DFT results

PET-MAD-S 1.6 (machine-learned potential) predicts that Ca3Ag2Ga (P4/mmm) (+2% biaxial strain in the (100) plane) has a volume of 25 Å³ per atom.
HSE03 predicts that monoclinic intermetallic RhAg2Cu2Al5 (Cm) has a volume of 16 Å³ per atom.
MACE-MPA-0 (machine-learned potential) gives LuCuO3 (Pbcm) a volume of 12 Å³ per atom.
TPSSh predicts that hexagonal Na3Ba3As2Bi (P-62m) (at a pressure of 3 GPa) has a volume of 30 Å³ per atom.
BEEF-vdW predicts that cubic SbRuO3 (Pm-3m) has a volume of 13 Å³ per atom.
r2SCAN+D4 predicts that C5H12N2S (P21/c) (at 0.5 GPa) has a volume of 8 Å³ per atom. As measured, C5H12N2S (P21/c) at ambient pressure has a volume of 9.82 Å³/atom (293 K, diffraction).
PET-OMAD-S (machine-learned potential) predicts that SrIn (R-3m) (started as CuPt type) has a volume of 35 Å³ per atom.
PET-OMAD-S+D3(BJ) (machine-learned potential) predicts that monoclinic C2H3N (P2_1/c) (at a pressure of 3 GPa) has a volume of 8 Å³ per atom. As measured, C2H3N (P21/c) at ambient pressure has a volume of 11.06 Å³/atom (201 K, diffraction).
PET-OMAD-S (machine-learned potential) gives trigonal barium tin telluride (BaSn2Te3) (P-3m1) (ordered P3m1 structure with 17% unlike-atom pairs) a volume of 35 Å³ per atom.
rVV10 predicts that C2H6Se6 (P21/c) (at 2 GPa) has a volume of 16 Å³ per atom.
r2SCAN+rVV10 gives monoclinic MoSn2S4Se2 (C2/m) a volume of 23 Å³ per atom.
GGA-PBEsol gives HfTaNb2W4 (C2/m) a volume of 17 Å³ per atom.